[PET-OMAD-S (machine-learned potential)] half-Heusler HfPtGe (space group F-43m) (remark: without LO-TO splitting): top optical phonon = 181 cm⁻¹
[DFT-LDA] triclinic CdAl₂SeTe₃ (space group P1, no. 1), +3% uniaxial strain along [010]: calculated smallest direct gap = 1.431 eV
[r2SCAN meta-GGA] R-niobium pentoxide (space group C2/m, no. 12), +3.6% shear strain between [010] and [001] (remark: without LO-TO splitting): top optical phonon = 826 cm⁻¹ [measured: unstrained Nb2O5 (N, C2/m): highest zone-centre phonon 995 cm⁻¹ (298 K)]
[PBEsol+DMFT] SrTiGe (space group P4/nmm): largest lasting moment of a d shell in the paramagnet = 0.426 μB, largest instantaneous moment of a d shell = 1.690 μB, mass enhancement of the quasiparticles = 1.345
[r2SCAN+D3(BJ)] C6H4ClNO2 (space group P1), at 4 GPa: volume = 9.2 Å³ per atom [measured: C6H4ClNO2 (P1) at ambient pressure: volume 11.08 Å³/atom (90 K, diffraction)]
[optB86b-vdW] triclinic BaB₂SiSe₆ (space group P1, no. 1) (remark: doubtful: it includes the strain energy of another functional's geometry): energy of formation = -0.66 eV per atom
[PET-MAD-S 1.6 (machine-learned potential)] Zn7S2Te5 (space group R3m): lowest optical phonon at the zone centre (negative if imaginary) = 26.73 cm⁻¹, mean lattice thermal conductivity at 300 K = 7.631 W/(m K), lattice thermal conductivity across the c axis at 300 K = 8.012 W/(m K), lattice thermal conductivity along the c axis at 300 K = 6.869 W/(m K), mean lattice thermal conductivity at 300 K with a single isotope of each element = 7.828 W/(m K)
[r2SCAN meta-GGA] orthorhombic Ba₂CuO₃ (space group Immm, no. 71), -0.5% uniaxial strain along [001]: density of states within about 0.2 eV of the Fermi level = 0.114 states/eV per atom, energy relative to the unstrained cell = 0.158 meV/atom, uniaxial stress, positive in tension = -0.624 GPa